Simulation summary

| Formula | Symmetry | System | Theory | Remark | Result | experiment |
|---|---|---|---|---|---|---|
| SiSn | Pmma | -1.6% biaxial strain in the (001) plane | PET-MAD-S 1.6 (machine-learned potential) | - | mean atomic volume 26.5 Å³/atom | - |
| CsPbBr3 | I4/mcm | - | HSE06@PBE | - | calculated minimum direct band gap 2.272 eV | - |
| Mg3N2O8 | P21/c, monoclinic | +2% axial strain along [001] at fixed cross-section | GGA-PBE | - | mean nearest-neighbour (NN) spacing 1.537 Å; distance from magnesium to the closest atom in its first coordination shell 2.006 Å; maximum first-shell bond length around magnesium 2.179 Å | - |
| ordered Sn0.25Ge0.625Si0.125 | P3m1, trigonal | - | GGA-PBE | - | mean atomic volume 26.6 Å³/atom | - |
| CuO (cupric oxide) | P63/mmc, hexagonal | 2.5 GPa | GGA-PBEsol | doubtful | N(E) within ~0.4 eV of E_F 0.918 states/eV per atom | - |
| Rb2TaNbO6 | Pm | on the lattice of K2TaNbO6 | PBE0@PBE | - | calculated E_g 4.47 eV | - |
| SbBa3 | Fm-3m, cubic | - | PBE+D3(BJ) | - | mean atomic volume 39.2 Å³/atom | - |
| IrMn | P4/mmm, tetragonal | (001) plane strained biaxially by -1.2% | SCAN | - | mean atomic volume 12.8 Å³/atom | unstrained IrMn (P4/mmm): volume = 13.53 Å³/atom (diffraction) |
| PtSi (platinum silicide) | Pmmn, orthorhombic | - | GGA-PBEsol | - | enthalpy of formation -0.69 eV per atom | PtSi (Pnma): formation enthalpy = -120 kJ/mol, or -0.62 eV/atom (298.15 K) |
| HfV3O8 | Pm, monoclinic | - | LAK | doubtful: it includes the strain energy of another functional's geometry | enthalpy of formation -2.92 eV per atom | - |
| ZrPtGe2 | Pmn21, orthorhombic | strained +4.5% in shear between [010] and [100] | GGA-PBE | - | N(E) within ~0.2 eV of E_F 0.407 states/eV per atom; strain energy E_s 6.641 meV atom⁻¹; shearing stress (τ) 2.610 GPa | - |
| ZrMoN2 | P-3m1 | +1.5% biaxial strain in the (0001) plane, other dimensions held | GGA-PBEsol | - | strain energy E_s 8.939 meV atom⁻¹; half-trace of the in-plane stress tensor (compression negative) 9.091 GPa | - |
| Ga5AlN6 | P3m1, trigonal | +1% axial strain along [11-20] at fixed cross-section | PBE0@PBE | - | calculated E_g 4.05 eV | - |
| PtAuAg2Zn4 | Pmmm, orthorhombic | - | revPBE | - | N(E) within ~0.2 eV of E_F 0.288 states/eV per atom | - |
| rock-salt lithium chloride | Fm-3m, cubic | - | PBE+D3 | - | mean atomic volume 16.4 Å³/atom | volume = 17.00 Å³/atom (diffraction) |
| cubic potassium borohydride | F-43m, cubic | +2% axial strain along [110] at fixed cross-section | GGA-PBE | - | mean nearest-neighbour (NN) spacing 1.497 Å; distance from boron to the closest atom in its first coordination shell 1.230 Å; maximum first-shell bond length around boron 1.231 Å | - |